YFe5 (P6/mmm): calculated and measured properties

Volume: calculated: PBE 14.21 Å³/atom; LDA 12.98 Å³/atom; MACE-MPA-0 (machine-learned potential) 14.75 Å³/atom; SevenNet-0 (machine-learned potential) 14.37 Å³/atom; PBEsol 13.46 Å³/atom | expt.: 13.90 Å³/atom (diffraction)
Lattice constant a: calculated: PBEsol 4.9 Å | expt.: 4.87 Å (diffraction)
Lattice constant c: calculated: PBEsol 3.884 Å | expt.: 4.06 Å (diffraction)